Computed values

We ran MACE-MPA-0 (machine-learned potential) on Sc6CuAuIn4 (space group I4/mmm) (+3% biaxial strain in the (001) plane) and found that its strain-induced change in total energy is 5.252 meV per atom and its average in-plane stress (tensile positive) is 1.220 GPa.
We ran DFT-HSE06 on Au2HgPbTe4 (space group I-42m) (on the lattice of Au2HgGeTe4) and found that its calculated energy band gap is 0.00 eV.
We ran DFT-PBEsol on Pd3In (space group Pmmn) and found that its bulk modulus is 173 GPa.
We ran TASK on SrBeSbH (space group #156) and found that its harmonic mean of the directional hole effective masses is 0.334 m₀.
We ran DFT (LDA) on In5NAs4 (space group R3m) and found that its enthalpy of formation is -0.11 eV atom⁻¹.
When hexagonal LiO (space group P63/mmc) (+1.6% biaxial strain in the (0001) plane) is calculated with PET-OMat-S (machine-learned potential), the atomic volume is 8.5 Å³ per atom. Experiment gives unstrained LiO (P63/mmc) a volume of 8.47 Å³/atom (diffraction).
We ran LAK on HfZr4Zn (space group #123) and found that its DOS within ~0.2 eV of EF is 1.146 states/eV per atom.
When AcLuSe3 (space group #63) is calculated with MACE-MPA-0 (machine-learned potential), the enthalpy of formation is -1.98 eV atom⁻¹.
When HfTi4S10 (space group #12) is calculated with r²SCAN+rVV10+SOC (remark: doubtful: it includes the strain energy of another functional's geometry), the enthalpy of formation is -1.64 eV atom⁻¹.
When BaAuZn2 (space group #160) is calculated with PET-OMAD-S (machine-learned potential), the modulus of rigidity (Hill average) is 16.44 GPa, the Hill Young's modulus EH is 44.30 GPa, the elastic stiffness constant C11 is 91.80 GPa, the elastic stiffness constant C12 is 47.63 GPa, the elastic stiffness constant C13 is 24.89 GPa and the elastic stiffness constant C33 is 68.25 GPa.
We ran AM05 on NbMoSi2 (space group #44) (using the NbMoAs2 cell parameters) and found that its DOS within ~0.2 eV of EF is 0.636 states/eV per atom and its mean Fermi speed is 3.083 10⁵ m/s.
We ran DFT-r2SCAN on Mg2ZnAs2 (space group #156) (remark: without LO-TO splitting) and found that its highest optical phonon frequency at Γ is 308 cm^-1.